Computed values

- ReNb<sub>7</sub>Ba<sub>8</sub>K<sub>8</sub>S<sub>32</sub> [Pm, no. 6]: DFT (r2SCAN) volume 29 Å³ per atom
- ZnYF<sub>5</sub> [C2/c, no. 15]: DFT (r2SCAN) volume 15 Å³ per atom
- W<sub>4</sub>N<sub>71</sub>Br [P1, no. 1]: HSE06+D3 volume 16 Å³ per atom
- Ta<sub>3</sub>InS<sub>6</sub> [P-62m, no. 189]: DFT (r2SCAN) volume 23 Å³ per atom
- Sr<sub>2</sub>SbO<sub>6</sub>P [Cmc2<sub>1</sub>, no. 36]: DFT (r2SCAN) volume 16 Å³ per atom
- hexagonal NiMg<sub>2</sub> [P6<sub>2</sub>22, no. 180]: DFT (r2SCAN) volume 17 Å³ per atom [experiment: volume = 17.17 Å³/atom (diffraction)]
- TaHfSc<sub>2</sub>N<sub>4</sub> [P4/mmm, no. 123]: DFT (r2SCAN) volume 11 Å³ per atom
- ThGe [Fm-3m, no. 225]: DFT (r2SCAN) volume 28 Å³ per atom [experiment: volume = 27.45 Å³/atom (diffraction)]
- Ti<sub>4</sub>MgC<sub>3</sub>N<sub>2</sub> [C2/m, no. 12]: DFT (r2SCAN) volume 10 Å³ per atom
- Ti<sub>5</sub>LiN<sub>6</sub> [C2/m, no. 12]: DFT (r2SCAN) volume 9 Å³ per atom
- CuGaAl [R-3m]: DFT (r2SCAN) volume 16 Å³ per atom
- AlGa<sub>2</sub>P<sub>3</sub> [Cc, no. 9]: DFT (r2SCAN) volume 20 Å³ per atom
- pyrochlore Tb<sub>2</sub>Ge<sub>2</sub>O<sub>7</sub>: r2SCAN+rVV10 volume 11 Å³ per atom [experiment: Tb2Ge2O7 (P41212): volume = 13.32 Å³/atom (diffraction)]
- NaMgSnPS [P63mc]: r2SCAN+rVV10 volume 22 Å³ per atom
- Be<sub>2</sub>B<sub>5</sub>C<sub>5</sub> [P2<sub>1</sub>/m, no. 11]: DFT (r2SCAN) volume 8 Å³ per atom
- Rb2Rh2Cu4P5 [I4/mmm]: DFT (r2SCAN) volume 19 Å³ per atom
- WTiO<sub>5</sub> [C2/m, no. 12]: DFT (r2SCAN) volume 13 Å³ per atom
- Na<sub>3</sub>C<sub>7</sub>H<sub>2</sub> [P321, no. 150]: r2SCAN+rVV10 volume 11 Å³ per atom
- HfCuCsSe<sub>3</sub> [P2<sub>1</sub>/m, no. 11]: hybrid DFT (HSE06) volume 28 Å³ per atom
- MgAcSrAsO<sub>6</sub> [P4/nmm, no. 129]: DFT (r2SCAN) volume 12 Å³ per atom
- Ta<sub>2</sub>BaCs<sub>2</sub>O<sub>7</sub> [I4/mmm, no. 139]: r2SCAN+rVV10 volume 16 Å³ per atom
- tetragonal TiSrO<sub>3</sub> [I4/mcm, no. 140]: r2SCAN+U+rVV10 volume 12 Å³ per atom [experiment: volume = 11.84 Å³/atom (diffraction)]
- MoZr<sub>2</sub>BN<sub>2</sub> [Cmcm, no. 63]: DFT (r2SCAN) volume 11 Å³ per atom
- W<sub>14</sub>O<sub>43</sub> [P-1, no. 2]: DFT (r2SCAN) volume 14 Å³ per atom
- AgLiNa<sub>2</sub>P<sub>2</sub>O<sub>7</sub> [C222<sub>1</sub>, no. 20]: r2SCAN+rVV10 volume 12 Å³ per atom
- monoclinic GeAs: rev-vdW-DF2 volume 24 Å³ per atom
- BeAlCrO4 [P4122]: DFT (r2SCAN) volume 8 Å³ per atom
- Ba2BiInSeS4 [Cmc21]: r2SCAN+rVV10 volume 28 Å³ per atom
- Hf<sub>2</sub>MgSrO<sub>6</sub> [P4<sub>2</sub>/nmc, no. 137]: DFT (r2SCAN) volume 12 Å³ per atom
- Sr<sub>2</sub>Ba<sub>2</sub>GeTe<sub>2</sub> [Fdd2, no. 43]: r2SCAN+rVV10 volume 37 Å³ per atom
- LiNb8O9 [Pmmm]: DFT (r2SCAN) volume 12 Å³ per atom
- Hf<sub>12</sub>RbB<sub>27</sub> [P6/mmm, no. 191]: DFT (r2SCAN) volume 11 Å³ per atom